Volume: theory against experiment

### monoclinic Cu2SnS3
| source | value | notes |
|---|---|---|
| DFT (LDA) | 18.93 Å³/atom | calculated |
| DFT-PBE | 20.61 Å³/atom | calculated |
| DFT-PBEsol | 19.56 Å³/atom | calculated |
| experiment | 20.06 Å³/atom | 293 K, diffraction |
| experiment | 20.11 Å³/atom | diffraction |

### C28H12F4I2N2 (P-1)
| source | value | notes |
|---|---|---|
| r2SCAN+rVV10 | 11.65 Å³/atom | calculated |
| experiment | 12.53 Å³/atom | 293 K, diffraction |

### Cs2NaVCl6 (Fm-3m)
| source | value | notes |
|---|---|---|
| r2SCAN+rVV10 | 26.92 Å³/atom | calculated |
| DFT (LDA) | 24.85 Å³/atom | calculated |
| DFT (r2SCAN) | 27.56 Å³/atom | calculated |
| experiment | 27.72 Å³/atom | 296 K, diffraction |

### C20H22CuO4 (P-1)
| source | value | notes |
|---|---|---|
| r2SCAN+rVV10 | 8.75 Å³/atom | calculated |
| experiment | 9.38 Å³/atom | 200 K, diffraction |
| experiment | 9.81 Å³/atom | 298 K, diffraction |

### Tm5Si2Sb2 (Cmce)
| source | value | notes |
|---|---|---|
| DFT (r2SCAN) | 24.67 Å³/atom | calculated |
| experiment | 24.52 Å³/atom | diffraction |

### Tm5Re2O12 (C2/m)
| source | value | notes |
|---|---|---|
| DFT-PBE | 12.82 Å³/atom | calculated |
| DFT (r2SCAN) | 12.51 Å³/atom | calculated |
| experiment | 13.16 Å³/atom | 293 K, diffraction |

### Nd3GaO6 (Cmc21)
| source | value | notes |
|---|---|---|
| hybrid DFT (HSE06) | 14.89 Å³/atom | calculated |
| DFT (r2SCAN) | 14.94 Å³/atom | calculated |
| r2SCANh | 14.87 Å³/atom | calculated |
| experiment | 14.77 Å³/atom | diffraction |

### CaNiP2O7 (P-1)
| source | value | notes |
|---|---|---|
| PBE+U | 11.76 Å³/atom | calculated |
| r2SCAN+U | 11.31 Å³/atom | calculated |
| experiment | 11.32 Å³/atom | diffraction |